DFT results

- Cu2O (cuprous oxide) (Pn-3m), external pressure of 6 GPa: r²SCANh calculated smallest direct gap 1.799 eV; vs observed: Cu2O (cuprite, Pn-3m) at ambient pressure: band gap 2.15 eV (time-resolved two-photon photoemission)
- Ti2ZrN3 (C2/m), Immm ordering: GGA-PBEsol volume 10.2 Å³/atom
- ZnCd3Te2Se2 (Cmm2): PET-OMat-S (machine-learned potential) volume 31.3 Å³/atom
- Ga2TeSe (R3m), external pressure of 8 GPa: PBE+D3(BJ) volume 23.2 Å³/atom
- MoHfN2 (C2/m): PET-OMAD-S (machine-learned potential) (remark: without LO-TO splitting) highest zone-center phonon frequency 603 cm-1
- Ta8C3N5 (Pmmm), Pmmm site ordering, fraction of unlike pairs = 58%: GGA-PBE lattice constant a 3.126 Å, lattice constant b 4.414 Å, lattice constant c 12.78 Å, density 14.64 g/cm³, mean distance to the nearest neighbour 2.189 Å
- 2H delafossite copper gallium oxide, (0001)-plane biaxial strain: -1.5%: PET-OMAD-S (machine-learned potential) (remark: without LO-TO splitting) highest zone-center phonon frequency 750 cm-1; vs observed: unstrained CuGaO2 (rhombohedral delafossite, R-3m): highest zone-centre phonon 729 cm⁻¹ (Raman spectroscopy)
- CrB2 (chromium diboride) (P6/mmm), lattice parameters set to MoB2 values: r²SCAN net magnetic moment 0.75 μB/atom
- Ni5CoFeMn (Pmm2): GGA-PBE density of states within about 0.2 eV of the Fermi level 0.760 states/eV per atom, spin polarisation near the Fermi level -13.68 %, largest spin moment on one atom 3.059 μB
- ZnSr2P2 (Ibam): PBE+D3 volume 24.6 Å³/atom
- VHfN2 (P-6m2): GGA-PBEsol volume 9.9 Å³/atom
- MgZn4O5 (R3m): GGA-PBEsol hole mass (harmonic mean over directions) 0.539 m_e
- hexagonal close-packed palladium: PET-MAD-S 1.6 (machine-learned potential) volume 15.0 Å³/atom; vs observed: Pd (Fm-3m): volume 14.71 Å³/atom (diffraction)
- V3Sb2 (R-3m): r²SCAN calculated band gap 0.00 eV; vs observed: band gap 0 eV (a metal, no gap)
- Si2GeO6 (C2), (001)-plane biaxial strain: +0.75%: GGA-PBEsol volume 13.2 Å³/atom
- MgZn3O4 (P3m1), +2% biaxial strain in the (0001) plane: GGA-PBEsol (remark: without LO-TO splitting) highest zone-center phonon frequency 565 cm-1
- AlGa2InO6 (R3), under uniaxial strain of -0.75% in the [1-100] direction: LDA volume 9.9 Å³/atom
- BiBa2SbO6 (Fm-3m), (001)-plane biaxial strain: -1.2%: r²SCAN hole mass (harmonic mean over directions) 0.625 m_e, energy relative to the unstrained cell 4.718 meV/atom, mean in-plane stress, positive in tension -3.793 GPa
- Sb4Se2STe3 (Cm): GGA-PBEsol calculated band gap 0.00 eV
- HfP2S6 (Fdd2): MACE-MPA-0 (machine-learned potential) volume 28.5 Å³/atom
- CrB-type calcium monosilicide (Cmcm): PBE+D3(BJ) (remark: doubtful) mean Fermi velocity 3.724 10⁵ m/s
- Au (gold), (001)-plane biaxial strain: +0.8%: GGA-PBEsol volume 17.0 Å³/atom; vs observed: unstrained Au (Fm-3m): volume 16.88 Å³/atom (293 K, diffraction)
- TiSiO4 (titanium orthosilicate) (F-43m): GW (G0W0 from PBE) calculated smallest direct gap 7.177 eV
- MoW2O9 (Cmmm), (100)-plane biaxial strain: +1.6%: GGA-PBE longest distance from W to its first shell of neighbours 1.945 Å, strain normal to the (100) plane -0.467 %